According to PBE+D3(BJ), the (10-10) trigonal Ga3LiNa2S3Se3 surface (P31m, #157) (11.1 Å thick film) (remark: doubtful: the cells may differ in a second way, such as a distortion that only some of them made, so their differences needn't come from the stated change) has a theoretical Eg^dir of 2.138 eV. According to AM05, a neutral N self-interstitial in cubic F3Mg3N (Pm-3m, #221) (simulation box of 28 atoms) has a net spin magnetization integrated over the cell of 1 μB and a largest atomic spin magnetic moment of 0.302 μB. At the PBEsol level, monoclinic Cs3La2LuS6 (C2/m, #12) shows an atomic volume of 30 Å³/atom. At the PBE level, the (100) tetragonal AlGaO6W surface (P-421m, #113) (4.6 Å thick film) shows a mean nearest-neighbour (NN) spacing of 1.810 Å, a geometric slab thickness excluding atomic radii of 4.567 Å and a minimum nearest-neighbour distance of 1.772 Å. According to SevenNet-l3i5 (machine-learned potential), orthorhombic CsKS3 (Cmc21, #36) has a modulus of rigidity (Hill average) of 5.42 GPa, a Young's modulus (Voigt–Reuss–Hill average) of 14.02 GPa, a frequency of the highest optical mode at Γ in the computed cell of 422.8 cm⁻¹, a ν_VRH of 0.293, a polycrystalline longitudinal elastic wave velocity vl of 2.601 km s⁻¹ and a speed of sound (shear waves, polycrystal) of 1.407 km s⁻¹. At the r2SCAN level, HfZrTiGeO8 (I-4) shows a formation energy of -3.2 eV/atom. At the r2SCAN level, a Sn-for-Mo substitution (site 2 of 3) in trigonal MoN2Ta (P3, #143) (substituted fraction x = 1/9) shows a mean density of states in a window of roughly ±0.4 eV centred on EF of 0.448 states/eV per atom. At the LDA level, Ge substituting for Si in B20 CoSi (P213) (1 in 16) shows a theoretical gap between the highest occupied and lowest unoccupied levels of 0.000 eV. At the HSE06 level, the (11-20) rhombohedral ordered In0.5Ga0.5P0.75As0.25 surface (R3m, #160) (4.1 Å thick film) shows a theoretical Eg^dir of 2.644 eV. As measured, Co0.75Mn0.25 (alloy, Fm-3m) has a saturation moment per atom of 0.5 μB (magnetisation). At the LDA level, MnCo3 (R-3m) shows a magnetic moment per atom of 1.9 μ_B/atom. Measurements on In0.5Ga0.5N (alloy, wurtzite, P63mc) find a band gap of 1.75 eV (film, 295 K, optical absorption). According to WC, tetragonal ordered In0.5Ga0.5N (P-4m2, #115) has a theoretical band gap of 0.3 eV. According to HSE06@PBE, a sheet of HfZrS4 has a theoretical band gap of 2.0 eV. At the rVV10 level, the (110) tetragonal ordered RuGe0.5Si0.5 surface (P4/mmm, #123) (4.2 Å thick film) shows a mean density of states in a window of roughly ±0.2 eV centred on EF of 0.899 states/eV per atom. At the MACE-MPA-0 (machine-learned potential) level, a S-for-B substitution (site 1 of 2) in hexagonal B8Sc3Y (P6/mmm, #191) (substituted fraction x = 1/16) shows a ΔE_sub of 1.5 eV. According to PBEsol, orthorhombic BiO4Se2Y3 (Amm2, #38) has an atomic volume of 17 Å³/atom. At the LDA level, the (0001) surface of 4H-Ge (P63/mmc) (6.7 Å film, hydrogen-capped) shows an E_vac − E_VBM of 4.2 eV. At the PBEsol level, a Sn-for-Ge substitution in tetragonal GeTeTh (I4/mmm, #139) (doped with 10% tin) (remark: doubtful) shows a mean density of states in a window of roughly ±0.4 eV centred on EF of 0.261 states/eV per atom. Experimentally, O2Si (amorphous) has an ionisation energy of 9.4 eV. At the PBEsol level, the (100) rutile-type O2Si surface (12.7 Å thick film) shows an E_vac − E_VBM of 8.5 eV. At the PET-OMat-S+D3(BJ) (machine-learned potential) level, In5GaTe3Se3 (Cm) (remark: without LO-TO splitting) shows a highest-frequency Γ mode without LO–TO splitting of 239 cm⁻¹. According to PBE0@PBE, the (001) monoclinic ordered Ge0.5Si0.5O2 surface (P21, #4) (21.4 Å thick film) has a theoretical band gap of 5.2 eV. According to r2SCAN, monoclinic AsNbP (C2/m, #12) has a mean density of states in a window of roughly ±0.2 eV centred on EF of 0.108 states/eV per atom. At the LDA level, a nanosheet of monoclinic AlTaTe4 (P2/m, #10) (2 ML) shows a WF of 5.2 eV. At the SevenNet-l3i5 (machine-learned potential) level, spinel Al2MgSe4 shows a formation energy of -1.0 eV/atom. According to PBE, a sheet of Mo2SSe3 (P2/m) (3 layers) (remark: doubtful) has an E_vac − E_VBM of 4.7 eV.